{"compound": "CaGe4O9", "space_group": "C2", "method": "SCAN+rVV10", "electron effective mass [m_0]": 0.35}
{"compound": "In₄PN₂Sb", "space_group": "Pm, #6", "method": "r2SCAN meta-GGA", "density of states within about 0.2 eV of the Fermi energy [states/eV per atom]": 0.140}
{"compound": "Cs₄Ca₄SbPAs₂", "space_group": "I4mm, #107", "method": "PET-MAD-S 1.6 (machine-learned potential)", "average volume per atom [Å^3/atom]": 38.2}
{"compound": "Ga4PAs3", "space_group": "Pm", "system": "on the lattice of Al4PAs3", "method": "r²SCAN0", "theoretical minimum direct band gap [eV]": 2.383, "experiment": "Ga4PAs3 (alloy, F-43m): band gap 1.72 eV (film, photoluminescence)"}
{"compound": "InRhPdZn", "space_group": "F-43m, #216", "method": "r2SCAN meta-GGA", "min. optical phonon freq. at Γ (imag. as negative) [cm^-1]": 137.5}
{"compound": "Cs₅CuSbAs", "space_group": "R3m, #160", "method": "DD-RSH-CAM", "theoretical electronic band gap [eV]": 1.76}
{"compound": "AlPGeS", "space_group": "P3m1", "method": "rVV10", "min. optical phonon freq. at Γ (imag. as negative) [cm^-1]": 82.92}
{"compound": "K₄InI₄Br", "space_group": "Cm, #8", "method": "r2SCAN meta-GGA", "remark": "doubtful", "electron effective mass [m_0]": 0.43}
{"compound": "PdAu₂Zn₂", "space_group": "R-3m, #166", "method": "vdW-DF-cx", "remark": "doubtful: it includes the strain energy of another functional's geometry", "formation energy per atom [eV/atom]": -0.31}
{"compound": "TiGeO4", "space_group": "I-4m2", "system": "-1% biaxial strain in the (001) plane", "method": "HSE06 hybrid DFT", "theoretical electronic band gap [eV]": 4.09}
{"compound": "hcp Pd", "space_group": "P63/mmc", "method": "TPSS", "density of states within about 0.2 eV of the Fermi energy [states/eV per atom]": 2.347}
{"compound": "BaSnO₂", "space_group": "Pmmn, #59", "method": "SevenNet-0 (machine-learned potential)", "min. optical phonon freq. at Γ (imag. as negative) [cm^-1]": 33.38}